Formula  Symmetry  Case  measured  Theory  Remark  Result
intermetallic CoTi  Pm-3m  -  -  PBEsol  -  volume 13 Å³ per atom
intermetallic IrCu7  P4/mmm  -  -  PBEsol  -  formation energy 0.1 eV per atom
Cd4SeTe3  I-42m  on the lattice of Hg4SeTe3  -  PBE+D3  -  calculated smallest direct gap 0.541 eV
ZrHfSi2O8  I-4m2  +3% biaxial strain in the (001) plane  -  MACE-MPA-0 (machine-learned potential)  -  lowest optical phonon at the zone centre (negative if imaginary) 155.9 cm⁻¹
Ga4PAs3  Pmm2  on the lattice of Al4PAs3  -  GFN1-xTB (tight binding)  without LO-TO splitting  highest zone-center phonon 360 cm⁻¹
Li2NbBiO6 (lithium niobium bismuth oxide)  R3  -0.5% biaxial strain in the (0001) plane  -  PBEsol  -  strain normal to the (0001) plane 0.204 %
GaAl3N4  Cm  -  -  r2SCAN  -  hole mass (harmonic mean over directions) 0.684 m_e
Ge2SeTe  P3m1  -  -  PET-OMat-S (machine-learned potential)  -  shear modulus (Hill average) 20.16 GPa; Young's modulus (Hill average) 50.23 GPa; elastic constant C11 75.86 GPa; elastic constant C12 22.87 GPa; elastic constant C13 22.04 GPa; elastic constant C33 34.06 GPa
H2ZnSO5  P-1  -1.2% biaxial strain in the (100) plane  -  r2SCAN  -  hole mass (harmonic mean over directions) 1.788 m_e; energy relative to the unstrained cell 1.652 meV/atom; mean in-plane stress, positive in tension -1.858 GPa
GeSi3O8  Immm  +1.5% biaxial strain in the (001) plane  -  GW (G0W0@PBE)  -  calculated band gap 6.1 eV
cubic PZO  -  -  -  PBEsol  doubtful: it includes the strain energy of another functional's geometry  formation energy -2.5 eV per atom
Al2GaInAs2Sb2  Fmm2  -  -  PBE  -  volume 28 Å³ per atom
HfVS4 (hafnium vanadium sulfide)  -  two-dimensional crystal  -  PBEsol  -  lattice constant a 3.401 Å; lattice constant b 5.903 Å; mean distance to the nearest neighbour 2.407 Å; height between the outermost atoms 2.970 Å; shortest distance from S to its first shell of neighbours 2.385 Å; longest distance from S to its first shell of neighbours 2.508 Å
PdRh2O4 (palladium rhodium oxide)  Fd-3m  -  -  r2SCAN  doubtful  density of states within about 0.4 eV of the Fermi level 0.825 states/eV per atom
Gd2SeS  R-3m  -  -  SevenNet-l3i5 (machine-learned potential)  -  lowest optical phonon at the zone centre (negative if imaginary) 89.54 cm⁻¹
HfTaV2Si4 (hafnium tantalum vanadium silicide)  Pmmm  -  -  PBEsol  -  volume 14 Å³ per atom
CdZnTe2 (cadmium zinc telluride)  P3m1  +0.75% uniaxial strain along [11-20]  -  PBE  -  energy relative to the unstrained cell 0.167 meV/atom; uniaxial stress, positive in tension 0.314 GPa
SnSi4 (tin silicide)  R3m  +1.5% biaxial strain in the (0001) plane, other dimensions held  -  WC  doubtful: the gap is so narrow that the bands may be crossed or inverted  calculated smallest direct gap 0.166 eV
In4TeSe2S  P3m1  -  -  HSE06  -  calculated smallest direct gap 1.040 eV
intermetallic Hf3Ti2Ga3  P63/mcm  +1.6% biaxial strain in the (0001) plane, other dimensions held  -  PBEsol  -  largest spin moment on one atom 0.164 μB; energy relative to the unstrained cell 9.812 meV/atom; mean in-plane stress, positive in tension 5.188 GPa
tetragonal rutile vanadium dioxide  -  +1.6% biaxial strain in the (100) plane  -  PBE  -  density of states within about 0.2 eV of the Fermi level 0.553 states/eV per atom; spin polarisation near the Fermi level 99.13 %; largest spin moment on one atom 0.852 μB; energy relative to the unstrained cell 5.043 meV/atom; mean in-plane stress, positive in tension 5.002 GPa
Ti2SeS  Imm2  +1.5% biaxial strain in the (100) plane, other dimensions held  -  LDA  doubtful  density of states within about 0.2 eV of the Fermi level 0.196 states/eV per atom
InSbS2  P-6m2  -  -  PET-MAD-S 1.6 (machine-learned potential)  without LO-TO splitting  highest zone-center phonon 287 cm⁻¹
ZnCdCu2F8 (zinc cadmium copper fluoride)  Cmme  -  -  SevenNet-0 (machine-learned potential)  -  formation energy -1.8 eV per atom
4H-silicon carbide  -  -  formation enthalpy -66.6 kJ/mol, or -0.345 eV/atom (4H)  PBEsol  -  formation energy -0.3 eV per atom
LaTi2SbO6  Cm  at 16 GPa  -  SevenNet-l3i5 (machine-learned potential)  doubtful  volume 11 Å³ per atom
intermetallic TiLi2Al  Fm-3m  -  -  PET-OMat-S (machine-learned potential)  -  formation energy 0.1 eV per atom
SiGe7  P3m1  -4.5% uniaxial strain along [0001]  -  GFN1-xTB (tight binding)  -  energy relative to the unstrained cell 17.72 meV/atom; uniaxial stress, positive in tension -5.054 GPa
La2WO6  P212121  +2% uniaxial strain along [010]  unstrained La2WO6 (Pmn21): volume 15.04 Å³/atom (298 K, diffraction)  PBEsol  -  volume 15 Å³ per atom
VSe2  -  sheet  -  HSE06  -  largest spin moment on one atom 1.274 μB
cadmium gallate  R3m  -  CdGa2O4 (Fd-3m): band gap 3.5 eV (powder, diffuse reflectance)  HSE06@PBE  -  calculated smallest direct gap 3.061 eV
HfW2Mo3N6  P-3m1  +2.25% biaxial strain in the (11-20) plane, other dimensions held  -  PBEsol  -  calculated band gap 0.0 eV